DFT results

[HSE06] monoclinic ordered HfS₁.₅Se₀.₅ (Cm, monoclinic), free-standing 2D crystal, thickness of 2 layers: theoretical minimum direct band gap = 1.570 eV
[HSEsol] rhombohedral SnBiSbTe₄ (R3m, rhombohedral), free-standing 2D crystal, thickness of 2 layers: theoretical minimum direct band gap = 0.651 eV
[HSE06@PBE] orthorhombic ordered Sn₀.₅Ge₀.₅O₂(010) surface (Cmmm, orthorhombic), 13.1 Å thick: theoretical minimum direct band gap = 2.608 eV
[PBE] 2H-WTe₂, free-standing 2D crystal, thickness of 2 layers: theoretical minimum direct band gap = 1.076 eV
[HSE06] tetragonal GeSe₂(110) surface (I-42d, tetragonal), 12.8 Å thick: theoretical minimum direct band gap = 2.395 eV [experimental value: bulk GeSe2 (P21/c): band gap = 2.5 eV (crystalline)]
[LDA] Mg3Zn2O5 (C2/m), (100) surface, 17.3 Å film: theoretical minimum direct band gap = 0.316 eV
[HSE06@PBE] trigonal ordered Mg₀.₅Zn₀.₅Se(11-20) surface (P3m1, trigonal), 4.1 Å thick: theoretical minimum direct band gap = 3.865 eV
[LDA] monoclinic ordered WS₁.₂Se₀.₈ (Cm, monoclinic), free-standing 2D crystal, 1-layer: theoretical minimum direct band gap = 1.848 eV
[r2SCAN+rVV10] monoclinic MoCrO₅S (Pm, monoclinic), free-standing 2D crystal, thickness of 2 layers (remark: doubtful): theoretical minimum direct band gap = 0.861 eV
[HSE06@PBE] orthorhombic ordered Ge₀.₅Si₀.₅O₂(110) surface (C222₁, orthorhombic), 15.0 Å thick: theoretical minimum direct band gap = 5.992 eV
[HSE06@PBE] tetragonal ordered In₀.₅Ga₀.₅N (I-42d, tetragonal): theoretical minimum direct band gap = 1.274 eV [experimental value: In0.5Ga0.5N (alloy, wurtzite, P63mc): band gap = 1.75 eV (film, 295 K, optical absorption)]
[PBE+D3] trigonal Sr₂CaF₆ (P-3m1, trigonal): theoretical minimum direct band gap = 6.923 eV
[HSE06@PBE] orthorhombic SiO₂(010) surface (Pna2₁, orthorhombic), 7.1 Å thick: theoretical minimum direct band gap = 5.480 eV [experimental value: bulk SiO2 (P42/mnm): optical gap = 8.75 eV (single crystal, 290 K, optical absorption threshold)]
[LDA] cubic InP(110) surface (F-43m, cubic), 4.2 Å thick: theoretical minimum direct band gap = 1.729 eV [experimental value: bulk InP (F-43m): band gap = 1.35 eV (300 K)]
[HSE06@PBE] rock-salt PbS(110) surface, 4.2 Å thick: theoretical minimum direct band gap = 2.598 eV [experimental value: bulk PbS (rocksalt, Fm-3m): smallest direct gap = 0.41 eV (300 K, direct)]
[HSE06@PBE] sapphire (Al₂O₃), (0001) surface, 6.6 Å thick: theoretical minimum direct band gap = 6.587 eV [experimental value: bulk Al2O3 (α, corundum, R-3c): band gap = 8.75 eV]
[HSE06@PBE] monoclinic PbGeS₃ (P2₁/c, monoclinic), free-standing 2D crystal, 1-layer: theoretical minimum direct band gap = 3.107 eV [experimental value: bulk PbGeS3 (monoclinic, P21/c): band gap = 2.57 eV]
[r2SCAN] rhombohedral PbSnSe₂(11-20) surface (R-3m, rhombohedral), 4.3 Å thick: theoretical minimum direct band gap = 1.625 eV
[HSE06@PBE] rock-salt AgBr(001) surface (Fm-3m, cubic), 8.8 Å thick: theoretical minimum direct band gap = 3.559 eV [experimental value: bulk AgBr (phase not stated): smallest direct gap = 4.44 eV (4.2 K, exciton peak plus binding energy, optical absorption)]
[r2SCAN+rVV10] monoclinic ordered In₀.₇₅Ga₀.₂₅P (Cm, monoclinic): theoretical minimum direct band gap = 1.069 eV [experimental value: In0.75Ga0.25P (P63mc): band gap = 1.6 eV (nanostructure, 10 K, photoluminescence assigned to band-to-band emission)]
[PBE] SnO2, (100) film, about 7 Å thick: theoretical minimum direct band gap = 1.629 eV
[PBEsol] ZnSiAsSb, (11-20)-oriented film, ~8 Å thick, indexed on the ordered crystal's axes: theoretical minimum direct band gap = 0.627 eV
[PBEsol+D3(BJ)] cubic Mg₂Sn(111) surface, 11.7 Å thick: theoretical minimum direct band gap = 0.977 eV [experimental value: bulk Mg2Sn (Fm-3m): smallest direct gap = 1.2 eV]
[HSE06@PBE] monoclinic ordered As₂S₁.₅Se₁.₅ (Cm, monoclinic): theoretical minimum direct band gap = 1.327 eV
[PBE+D3(BJ)] BiSb3Se2Te4 (Cm), sheet, 3 layers: theoretical minimum direct band gap = 0.296 eV
[optB88-vdW] wurtzite MgSe (P63mc), (11-20) surface, 10.5 Å film: theoretical minimum direct band gap = 3.031 eV [experimental value: bulk MgSe (zinc blende, F-43m): band gap = 4.05 eV (300 K)]
[HSE06@PBE] MgZnO2, (110) film, about 8 Å thick ({100} on the underlying cubic axes), with Sn for the outermost Zn: theoretical minimum direct band gap = 3.767 eV
[WC] α-LiGaO₂(11-20) surface, 5.8 Å thick: theoretical minimum direct band gap = 2.572 eV [experimental value: bulk LiGaO2 (Pna21): band gap = 5.6 eV (powder, optical band gap)]
[SCAN] hexagonal SiC(11-20) surface (P-6m2, hexagonal), 10.8 Å thick: theoretical minimum direct band gap = 1.291 eV [experimental value: bulk SiC (3C, F-43m): smallest direct gap = 6.0 eV (298 K)]
[PBE0@PBE] m-HfO₂(010) surface, 10.4 Å thick: theoretical minimum direct band gap = 4.045 eV [experimental value: bulk HfO2 (monoclinic, P21/c): smallest direct gap = 5.61 eV (powder, 300 K, diffuse reflectance)]
[PBE] orthorhombic ZnSb(100) surface, 9.4 Å thick: theoretical minimum direct band gap = 0.901 eV
[HSE06+D3(BJ)-ATM] tetragonal ordered Sc₀.₇₅In₀.₂₅N(110) surface (P4/mmm, tetragonal), 11.4 Å thick: theoretical minimum direct band gap = 1.945 eV